Computed values

When Mn3Sn [Pm-3n, No. 223] is calculated with PBEsol+DMFT (remark: not the ground state), the largest local d moment surviving at long times in the paramagnet is 3.505 Bohr magnetons and the maximum instantaneous local moment of a d shell is 3.656 Bohr magnetons.
When Mn2RhAuSb2 [P-4m2, No. 115] is calculated with mBEEF, the mean atomic volume is 20 A^3/atom.
When Cu2CdSiSe4 [I-42m, No. 121] is calculated with DFT-r2SCAN, the hole effective mass m_h* harmonically averaged over directions is 0.332 m0.
We ran HSE06+D3(BJ) on C16H4I4Sb4 [P-1, No. 2] (at 1.5 GPa) (remark: doubtful) and found that its theoretical direct gap E_g,dir is 0.773 eV.
When Hf2TiRu [P4/mmm] (+0.75% biaxial strain in the (001) plane) is calculated with MACE-MPA-0 (machine-learned potential), the strain energy per atom is 1.391 meV per atom and the average in-plane stress (σ_xx + σ_yy)/2 (tensile > 0) is 1.602 GPa.
We ran DFT-r2SCAN on GaAlBP3 [Cm, No. 8] and found that its E_f is -0.4 eV per atom.
We ran DFT-HSE06 on BaCoSeSO8 [Cm, No. 8] (parallel spins) and found that its largest local magnetic moment (spin contribution) is 2.736 Bohr magnetons.
We ran PBEsol+DMFT on Ta2FeSi2 [P4/mbm, No. 127] (at 8 GPa) and found that its largest local d moment surviving at long times in the paramagnet is 0.100 Bohr magnetons, its maximum instantaneous local moment of a d shell is 1.675 Bohr magnetons and its m*/m_band is 1.097.
We ran DFT-r2SCAN on BiInO3 [Pna2_1, No. 33] and found that its length of lattice vector a is 5.979 Å, its unit-cell edge length b is 5.637 Å, its lattice constant c is 8.414 Å, its density ρ is 8.708 g/cc, its average distance from each atom to its closest neighbor is 2.164 Å and its min. O–1NN distance is 2.142 Å. Experiment gives it a = 5.955, b = 5.602, c = 8.386 Å (diffraction, on the paper's own axes).
We ran DFT-PBEsol on Rb3SF [Pm-3m, No. 221] and found that its onset energy of strong light absorption (abs. coeff. 10/μm) is 3.310 eV, its reflectivity R(λ = 589 nm) is 13.93 %, its refractive index at a wavelength of 589 nm is 2.189, its absorption index k at 589 nm is 0.062, its refractive index at a wavelength of 193 nm is 1.273 and its absorption index k at 193 nm is 0.623.
We ran PET-MAD-S 1.6+D3(BJ) (machine-learned potential) on C12H4P2Se2 [P-1] (at 4 GPa) and found that its mean atomic volume is 11 A^3/atom.
We ran PET-OMat-S (machine-learned potential) on ordered ScHf0.5Zr1.5Zn3 [I4mm, No. 107] (+2% biaxial strain parallel to (001)) and found that its strain energy per atom is 3.433 meV per atom and its average in-plane stress (σ_xx + σ_yy)/2 (tensile > 0) is 1.524 GPa.
When Fe3Pd2Ni [C2/m, No. 12] (at 9 GPa) is calculated with DFT-r2SCAN, the electronic density of states near the Fermi level (within about 0.2 eV) is 0.559 states/eV per atom, the spin polarization ratio near the Fermi energy is -59.17 % and the largest local magnetic moment (spin contribution) is 3.017 Bohr magnetons.
We ran PET-OMAD-S (machine-learned potential) on V5C3P2 [R-3m, No. 166] and found that its shear modulus (VRH average) is 135.8 GPa, its VRH Young's modulus is 340.8 GPa, its C11 is 375.0 GPa, its C12 is 116.7 GPa, its C13 is 192.2 GPa and its C33 is 341.1 GPa.
We ran WC on B2 PtTi [Pm-3m, No. 221] (at 16 GPa) and found that its electronic density of states near the Fermi level (within about 0.2 eV) is 1.332 states/eV per atom and its mean carrier speed at the Fermi energy is 4.165 10⁵ m/s.
We ran DFT-PBEsol on Sb2O3 [R-3c, No. 167] and found that its theoretical band-gap energy is 1.9 eV. Measurements on Sb2O3 (phase not stated) find a band gap of 4.2 eV.
We ran DFT-HSE06 on CsCN [Pmmn, No. 59] and found that its conduction-band effective mass is 0.92 m0.
When ReCoSi [P-62m, No. 189] is calculated with MACE-MPA-0 (machine-learned potential), the incompressibility is 251 GPa.
When V3Co [Pm-3n, No. 223] (-1% biaxial strain parallel to (110)) is calculated with PET-OMat-S (machine-learned potential), the strain energy per atom is 2.767 meV per atom and the average in-plane stress (σ_xx + σ_yy)/2 (tensile > 0) is -3.561 GPa.
We ran PET-MAD-S 1.6 (machine-learned potential) on HgSiSbAs [I2_12_12_1, No. 24] and found that its frequency of the lowest Γ-point optical mode (negative values denote imaginary frequencies) is 27.21 1/cm.
When VFeRhPt [Pmmm, No. 47] (at 12 GPa) is calculated with DFT-PBEsol (remark: doubtful), the electronic density of states near the Fermi level (within about 0.2 eV) is 0.658 states/eV per atom, the mean carrier speed at the Fermi energy is 3.338 10⁵ m/s, the spin polarization ratio near the Fermi energy is -33.55 %, the largest local magnetic moment (spin contribution) is 2.253 Bohr magnetons, the E_MCA (positive: easy axis, negative: easy plane) is -0.662 meV per atom and the magnetocrystalline anisotropy energy per unit volume (positive values favor an easy axis) is -8.454 MJ/m³.
We ran DFT-HSE06 on MgAg2SiTe4 [I-42m, No. 121] (ε_[110] = -1%, uniaxial) and found that its theoretical band-gap energy is 1.4 eV.
When InSc2CSn [P4/mmm, No. 123] is calculated with vdW-DF, the electronic density of states near the Fermi level (within about 0.2 eV) is 0.401 states/eV per atom.
When Cu3SbSe4 [I-42m] (-0.75% biaxial strain in the (110) plane) is calculated with DFT-HSE06, the theoretical band-gap energy is 0.0 eV. Measurements on unstrained Cu3SbSe4 (I-42m) find a band gap of 0.3 eV.